First-principles data

magnesium metasilicate (space group R32), at 8 GPa / DFT-r2SCAN / volume change -3.214 %
Sr2ScBiO6 (space group I4/m) / r2SCAN+D3(BJ) (remark: without LO-TO splitting) / highest optical phonon frequency at Γ 733 1/cm
AlAsBN (space group R3m), -3% biaxial strain in the (11-20) plane / PBEsol on HSE06 bands + spin-orbit coupling / 300 K electron mobility averaged over x, y and z 451.9 cm²/Vs / mean electron mobility in the plane of strain at 300 K 414.5 cm²/Vs / μn (300 K, normal to strain plane) 526.6 cm²/Vs
AsBr6CsLi2 (space group R-3) / DFT (LDA) / atomic volume 31 Å3/atom
ordered RbAuSe0.5Te0.25S0.25 (space group Imm2) / PET-OMat-S (machine-learned potential) / formation energy -0.7 eV per atom
LiY2AuO2Te2 (space group P-4m2), +1.6% uniaxial strain along [100] / DFT-PBEsol (remark: without LO-TO splitting) / highest optical phonon frequency at Γ 467 1/cm
B4Co4Fe2NiPt (space group Amm2) / HISS / atomic volume 10 Å3/atom
IrMn5 (space group C2/m) / DFT-PBEsol (remark: not the ground state) / magnetic moment per atom 0.2 μB per atom
CsAgSnCl6 (space group P312) / DFT (LDA) / computed E_gap 1.9 eV
Au2PdZn2 (space group R-3m) / DFT-PBEsol / formation energy -0.3 eV per atom
BaBiIn (space group P3m1) / PET-MAD-S 1.6 (machine-learned potential) / lowest ω_opt(Γ) (< 0 if imaginary) 76.54 1/cm
AsBrO (space group P4/nmm) / SevenNet-0+D3(BJ) (machine-learned potential) / lowest ω_opt(Γ) (< 0 if imaginary) -41.11 1/cm
AgCu2AsTe4 (space group I-42m), -1.6% biaxial strain in the (001) plane / DFT-r2SCAN / atomic volume 28 Å3/atom
ordered TiSi0.75Ge0.25Se (space group I-42m) / AM05 / computed E_gap 0.0 eV
AlBaSiSrZn2 (space group P3m1) / DFT-r2SCAN (remark: doubtful) / direction-averaged Drude plasma frequency 3.533 eV / Drude ħω_p (ab-plane component) 4.306 eV / intraband plasma frequency ωp (E ∥ c) 0.601 eV / c-axis resistivity–mean free path product 290.1 10⁻¹⁶ Ω m²
VW3 (space group P4/mmm) / DFT-PBEsol / computed E_gap 0.0 eV
RbO3Cl (space group R3m) / DFT-PBEsol / lowest ω_opt(Γ) (< 0 if imaginary) 74.19 1/cm
InAlN2 (space group R-3m), at 5 GPa / DFT-HSE06 / computed E_gap 3.3 eV [measured: Al0.5In0.5N (alloy, wurtzite, P63mc): optical gap 2.56 eV (film, sputtered on sapphire, degenerate n-type 10^20-10^21 cm-3, Burstein-Moss shifted)]
LuMo5 (space group P4/mmm), +1% uniaxial strain along [100] / DFT-HSE06 / atomic volume 17 Å3/atom
Pd7V (space group I4/mmm), +2% uniaxial strain along [110] / optB88-vdW / electronic density of states near the Fermi level (within about 0.2 eV) 0.986 states/eV per atom
GeMoNbTi (space group P4mm) / DFT-HSE06 / K0 191 GPa
reidite (zirconium silicate) (space group I41/a), +0.8% biaxial strain in the (001) plane / DD-PBE0 / computed E_gap 6.6 eV [measured: unstrained ZrSiO4 (phase not stated): band gap 6.5 eV]
Pt2RbSe3 (space group R-3m) / DFT-r2SCAN / atomic volume 27 Å3/atom
BIn4Sb5 (space group R3m) / DFT-r2SCAN / lowest ω_opt(Γ) (< 0 if imaginary) 26.57 1/cm
As2B4InN3 (space group R3m) / MACE-MPA-0 (machine-learned potential) (remark: doubtful: it relaxed to a cell whose proportions differ from the given one's by over 8%; without LO-TO splitting) / highest optical phonon frequency at Γ 1019 1/cm
ordered MgSiP0.5As1.5 (space group C2) / r2SCAN+rVV10 / hole eff. mass (directional harmonic avg.) 0.289 m0
scheelite-type hafnium silicate, +2.4% biaxial strain in the (110) plane / OFR2 / atomic volume 10 Å3/atom [measured: unstrained HfSiO4 (I41/amd): volume 10.73 Å³/atom (diffraction)]
Ag4Ti2SeSTe4 (space group Cm) / DFT-PBEsol / atomic volume 27 Å3/atom
AlGa2Pt2 (space group P-3m1) / DFT-HSE06 / electronic density of states near the Fermi level (within about 0.2 eV) 0.161 states/eV per atom
B2NP (space group P-4m2) / DFT-HSE06 / formation energy -0.3 eV per atom
Hf2SnTa (space group Cmcm) / MS0 / atomic volume 20 Å3/atom
CsCl-type InPd, +1% biaxial strain in the (111) plane / DFT-HSE06 / lowest ω_opt(Γ) (< 0 if imaginary) 128.3 1/cm